First-principles data

1. CdNaSb (No. 62), (001) in-plane biaxial strain of +1.6%: PBEsol+D3(BJ) (remark: doubtful: the gap is so narrow that the bands may be crossed or inverted) theoretical smallest direct gap 0.035 eV
2. ordered WSe1.25S0.75 (No. 8), (100) in-plane biaxial strain of -2.4%: HSE06+D3(BJ) theoretical smallest direct gap 1.698 eV
3. CdS (No. 194), +3% biaxial strain parallel to (11-20), zero out-of-plane strain: PBEsol (remark: doubtful: the gap is so narrow that the bands may be crossed or inverted) theoretical smallest direct gap 0.115 eV; vs measured: unstrained CdS (wurtzite, P63mc): band gap = 2.45 eV (direct)
4. ZrHfY4O10 (No. 38): HSE06@PBE theoretical smallest direct gap 5.974 eV
5. ordered CdSe0.5Te0.5 (No. 156), +3% biaxial strain parallel to (0001), zero out-of-plane strain: PBEsol (remark: doubtful: the gap is so narrow that the bands may be crossed or inverted) theoretical smallest direct gap 0.076 eV
6. Mg2SSe (P-4m2): r²SCAN+rVV10 theoretical smallest direct gap 3.436 eV
7. HfTiBa2O6 (No. 225), at 8 gigapascals: PBE theoretical smallest direct gap 2.517 eV
8. ilmenite-type SnMnO3 (No. 148): r²SCAN0 theoretical smallest direct gap 3.662 eV, largest spin moment on one atom 4.615 μB
9. ZnAu2GeS4 (No. 121): PBE0 theoretical smallest direct gap 1.278 eV
10. ferroelectric NbLiO3, ε = +2.4% along [11-20], all other strain components zero: HSE06 theoretical smallest direct gap 4.827 eV; vs measured: unstrained NbLiO3 (R3c): smallest direct gap = 4.12 eV (optical absorption)
11. 2H-GaAs, uniaxially strained by -2.25% along [11-20]: HSE06@PBE theoretical smallest direct gap 1.311 eV; vs measured: unstrained GaAs (cubic, F-43m): band gap = 1.42 eV (direct)
12. Ga2Sc2YN5 (No. 166), at the lattice parameters of YSc2In2N5: PBE theoretical smallest direct gap 1.552 eV
13. tetragonal ZrO2: PBE0@PBE theoretical smallest direct gap 6.905 eV; vs measured: ZrO2 (tetragonal, P42/nmc): smallest direct gap = 5.87 eV (film, nanostructure, 5 nm layers in Al2O3 nanolaminate, Al2O3 absorption subtracted, optical transmission and reflection)
14. Ga2SeS (P-6m2): GW (G0W0@PBEsol) theoretical smallest direct gap 1.931 eV
15. 2H-WSe2 (No. 194): GLLB-SC theoretical smallest direct gap 1.915 eV; vs measured: smallest direct gap = 1.62 eV (300 K, piezoreflectance)
16. SiGe (R-3m): HSE06@PBE theoretical smallest direct gap 1.585 eV
17. ordered In0.5Al0.5As (No. 156): GW (G0W0@PBEsol) theoretical smallest direct gap 1.194 eV
18. SnTiPb2O6 (No. 123), at the lattice parameters of Ba2TiSnO6: PBEsol theoretical smallest direct gap 1.825 eV
19. WSSe (No. 160), (0001) in-plane biaxial strain of -0.75%: GFN1-xTB (tight binding) theoretical smallest direct gap 2.262 eV; vs measured: WSSe (alloy, P63/mmc): optical gap = 1.77 eV (1 layer, micro-photoluminescence peak)
20. AlInYN3 (No. 156), (0001) in-plane biaxial strain of -3%: B3LYP theoretical smallest direct gap 3.164 eV
21. RuSi (No. 216): revPBE theoretical smallest direct gap 0.405 eV; vs measured: RuSi (P213): band gap = 0.26 eV (electrical transport)
22. stannite ZnCu2GeS4 (No. 121): HSE06 theoretical smallest direct gap 1.322 eV; vs measured: band gap = 2.25 eV (stannite, 300 K, direct)
23. NaOH (Pbcm): revPBE+D3(BJ) theoretical smallest direct gap 3.760 eV
24. Y2O3 (P-3m1), on the lattice of La2O3: revPBE theoretical smallest direct gap 3.503 eV; vs measured: unstrained Y2O3 (Ia-3): band gap = 5.6 eV (approximate)
25. fluorite CdF2: HSE06@PBE theoretical smallest direct gap 5.486 eV; vs measured: smallest direct gap = 8.7 eV
26. ordered MoS1.25Te0.75 (No. 6): r²SCAN+rVV10 theoretical smallest direct gap 1.104 eV
27. In3Sc4N7 (No. 166): PBE theoretical smallest direct gap 1.615 eV
28. α-RuP4: PW91 theoretical smallest direct gap 0.852 eV; vs measured: band gap = 0.38 eV (r, CdP4 type, powder, 300 to 500 K, thermal gap, twice the resistivity activation energy, resistivity vs temperature)
29. In2SSe2 (P-3m1), -2% biaxial strain in the (0001) plane: HSE06 theoretical smallest direct gap 1.235 eV
30. ordered Sn0.5Ge0.5Te (No. 6): HSE06 (remark: doubtful: the step to a band edge, which was taken from another method's bands, may not hold here) theoretical smallest direct gap 0.529 eV
31. SnSiGe2 (P-4m2): HSE06 theoretical smallest direct gap 0.558 eV
32. ZnCd2MgS4 (No. 156), uniaxially strained by -1.2% along [11-20]: PBE theoretical smallest direct gap 1.609 eV